* monoclinic HfO4Sn (P21/m, monoclinic), (010) plane strained biaxially by -1%: PET-OMat-S (machine-learned potential) volume 11.8 Å³ per atom
* tetragonal CdMgTe2 (P4/mmm, tetragonal), -1% axial strain in the [001] direction: PBEsol volume 26.7 Å³ per atom
* Na2O4S-V: PET-OMAD-S (machine-learned potential) volume 12.8 Å³ per atom; vs experiment: volume = 12.67 Å³/atom (diffraction)
* spinel CdO4Rh2: revPBE volume 12.8 Å³ per atom
* monoclinic C4Ta2TiV (C2/m, monoclinic), +1.2% axial strain in the [010] direction: PBE volume 10.5 Å³ per atom
* ZrTe2 (P-3m1): PBE+D3(BJ) volume 28.4 Å³ per atom
* monoclinic HfO8TiZr2 (Pm, monoclinic), -0.5% axial strain in the [001] direction: LDA volume 19.3 Å³ per atom
* tetragonal Hf2LaNaO6 (I-42m, tetragonal): r2SCAN volume 13.2 Å³ per atom
* hexagonal As3NSi3 (P63/m, hexagonal): r2SCAN volume 20.3 Å³ per atom
* R8 Ge, (0001) plane strained biaxially by +1.6%: MACE-MPA-0 (machine-learned potential) volume 21.9 Å³ per atom; vs experiment: unstrained Ge (Fd-3m): volume = 22.63 Å³/atom (298 K, diffraction)
* FePtPdNi (Pmmm), at 8 GPa: PET-OMat-S (machine-learned potential) volume 12.8 Å³ per atom
* ScTaC2 (R-3m), +0.8% biaxial strain in the (0001) plane: PBE volume 11.9 Å³ per atom
* rhombohedral AlGaPSb (R3m, rhombohedral), (10-10) plane strained biaxially by +1.5%: PBEsol volume 24.8 Å³ per atom
* NiAs-type AuSn: PBEsol volume 22.5 Å³ per atom; vs experiment: volume = 22.35 Å³/atom (diffraction)
* Sn2GeSi (Cm), +1.6% uniaxial strain along [100]: GFN1-xTB (tight binding) volume 27.9 Å³ per atom
* PbSb2O6 (P-31m): MACE-MPA-0 (machine-learned potential) volume 15.3 Å³ per atom; vs experiment: volume = 14.49 Å³/atom (diffraction)
* tetragonal CuLu2NaO4 (I-4m2, tetragonal): MACE-MPA-0 (machine-learned potential) volume 12.9 Å³ per atom
* antifluorite Ir2P: r2SCAN volume 14.3 Å³ per atom; vs experiment: volume = 14.19 Å³/atom (diffraction)
* cubic Se4Y2Zn (Fd-3m, cubic): r2SCAN volume 26.8 Å³ per atom
* monoclinic Cd2Hg3S3Te3Zn (Cm, monoclinic), (001) plane strained biaxially by -0.5%: Stillinger-Weber (force field) volume 28.1 Å³ per atom
* orthorhombic N3NbTa2 (Imm2, orthorhombic): PBEsol volume 11.2 Å³ per atom
* orthorhombic Ge2NiPd (Pmc21, orthorhombic): LDA volume 14.1 Å³ per atom
* hexagonal HfS2Te2W (P-6m2, hexagonal): rev-vdW-DF2 volume 23.4 Å³ per atom
* rhombohedral Co3Cu2Ni3 (R-3m, rhombohedral), at a pressure of 10 GPa: EAM (force field) volume 10.6 Å³ per atom
* LaLuTi2O6 (P4/mmm): MACE-MPA-0 (machine-learned potential) volume 11.9 Å³ per atom
* monoclinic HfSe2Te2Zr (P2/m, monoclinic), -1.2% axial strain in the [001] direction: rVV10 volume 28.7 Å³ per atom
* cubic VZn3 (Pm-3m, cubic): WC volume 13.3 Å³ per atom; vs experiment: volume = 14.24 Å³/atom (diffraction)
* trigonal Te, at a pressure of 1.5 GPa: PET-OMat-S+D3(BJ) (machine-learned potential) volume 31.0 Å³ per atom; vs experiment: Te (P3121) at ambient pressure: volume = 34.00 Å³/atom (diffraction)
* Co6RuPtC2 (P4/mmm): PBEsol volume 10.4 Å³ per atom
* B2 MnNi, -1.5% axial strain in the [111] direction: revPBE volume 12.7 Å³ per atom; vs experiment: unstrained MnNi (Pm-3m): volume = 13.23 Å³/atom (diffraction)
* Sr3CaSe4 (Cmmm), -2.4% biaxial strain in the (001) plane: PET-OMAD-S+D3(BJ) (machine-learned potential) volume 26.6 Å³ per atom
* cubic B6La (Pm-3m, cubic), (111) plane strained biaxially by -1%: PET-MAD-S 1.6 (machine-learned potential) volume 10.2 Å³ per atom; vs experiment: unstrained B6La (Pm-3m): volume = 10.26 Å³/atom (diffraction)